DFT results

AuI (No. 138) | r2SCAN | ΔHf -0.06 eV/atom; vs measured: formation enthalpy = 0.2 kcal/mol (298 K)
MgTe2O5 (No. 60) | BLYP | ΔHf -1.51 eV/atom
Eu3Fe5O12 garnet | r²SCAN0 | ΔHf -2.55 eV/atom
LaNi (No. 63) | r²SCANh | ΔHf -0.27 eV/atom; vs measured: formation enthalpy = -49.6 kJ/mol (298 K, high temperature calorimetry)
CrCl2 (No. 58) | PBE+U | ΔHf -1.46 eV/atom; vs measured: formation enthalpy = -395.4 kJ/mol, or -1.366 eV/atom (orthorhombic, 298 K)
Be3Al2Si6O18 beryl | MS2 | ΔHf -2.90 eV/atom; vs measured: formation enthalpy = -9007 kJ/mol (beryl, 298 K)
spinel ZnCr2Se4 | optB88-vdW | ΔHf -0.61 eV/atom
BiPS4 (No. 73) | r²SCAN0 | ΔHf -0.38 eV/atom
gamma-Ni2SiO4 | r²SCAN+D3 | ΔHf -1.98 eV/atom; vs measured: formation enthalpy = -1390 kJ/mol, or -2.058 eV/atom (powder, 298.15 K)
Cs2MgGe3Se8 (No. 19) | PBE | ΔHf -0.73 eV/atom
B2 YAg | HSEsol | ΔHf -0.34 eV/atom; vs measured: formation enthalpy = -53.6 kJ/mol
Hg2SO4 (No. 13) | HSE06 | ΔHf -1.02 eV/atom; vs measured: formation enthalpy = -740 kJ/mol (298.15 K, CODATA evaluation of measurements)
Rb2CuCl4 (No. 64) | vdW-DF-cx | ΔHf -1.52 eV/atom
PbVO3Cl (No. 62) | r²SCAN+rVV10 | ΔHf -2.14 eV/atom
H4B2O4 (P21/c) | r²SCAN+D4 | ΔHf -1.43 eV/atom; vs measured: H4B2O4 (phase not stated): formation enthalpy = -1410 kJ/mol (single crystal, 298.15 K, solution reaction calorimetry)
EuGa2Se4 (No. 70) | r²SCAN+D3 | ΔHf -1.22 eV/atom